## half-Heusler TiNiSi, +1.2% uniaxial strain along [001]
PET-OMat-S (machine-learned potential) results
volume per atom: 14.5 A^3/atom
measured: unstrained TiNiSi (Pnma): volume = 13.19 Å³/atom (diffraction)

## rocksalt calcium selenide, +1.2% biaxial strain in the (001) plane
GW (G0W0@PBE) results
calculated direct band gap: 4.641 eV
measured: unstrained CaSe (NaCl structure, Fm-3m): smallest direct gap = 4.9 eV (2 K, at X)